DFT results

1. La7Y24SnO48 (R-3): HSE calculated E_g 0.97 eV
2. Sn2GeSi (I-42d): evGW0 calculated E_g 0.57 eV
3. Sr24Ca7PbO32 (R3m): PBE0 calculated E_g 4.95 eV
4. Pb2Bi2Se5 (P-3m1): HSE (remark: without spin-orbit coupling) calculated E_g 0.74 eV
5. Ag2Ga2Se3S (C2): DD-RSH-CAM with spin-orbit coupling calculated E_g 2.16 eV
6. PbCN2 (Pnma): HSE calculated E_g 2.52 eV
7. Ca2V2O7 (P-1): HSEsol calculated E_g 4.70 eV; vs experimental value: band gap 2.67 eV (powder, UV-visible absorption edge)
8. Li2SrSnSe4 (I-42m): r²SCAN calculated E_g 2.08 eV
9. MgHgCd2S4 (I-42m): HSE calculated E_g 2.21 eV
10. V2O5 (C2/m): HSE calculated E_g 3.14 eV; vs experimental value: V2O5 (orthorhombic layered (Pmmn)): optical gap 2.3 eV (single crystal, 300 K, transmission EELS)
11. Ag2InAlTe4 (I-4): HSE calculated E_g 1.52 eV
12. SiTe (Cmcm): HSE calculated E_g 0.00 eV; vs experimental value: SiTe (amorphous): optical gap 1.24 eV (mobility edge to mobility edge transition, pump-probe reflectivity)
13. SrPdIn2 (Cmcm): r²SCAN calculated E_g 0.00 eV
14. Hg(SCN)2 (C2/m): HSE calculated E_g 3.34 eV
15. Ca3V4O13 (C2/c), no spin: r²SCAN calculated E_g 3.32 eV
16. In6ReO12 (R-3): HSE calculated E_g 1.52 eV
17. CuSn2As3 (Cc): HSE calculated E_g 0.00 eV
18. Sr2Hf3O8 (C2/m): G0W0 with spin-orbit coupling calculated E_g 6.75 eV
19. Ti3ON3 (I-43m): HSE calculated E_g 0.00 eV
20. Bi7AlV24O72 (C2): HSE calculated E_g 3.69 eV
21. KCuTe2 (P42/ncm): r2SCAN+rVV10 calculated E_g 0.63 eV
22. Ti2SnO6 (P-31m): DD-RSH-CAM with spin-orbit coupling calculated E_g 4.37 eV
23. Fe5Ge2B (I4/mcm): r²SCAN calculated E_g 0.00 eV
24. Ag2ZnGeTeS3 (Cm): r2SCAN+rVV10 calculated E_g 0.47 eV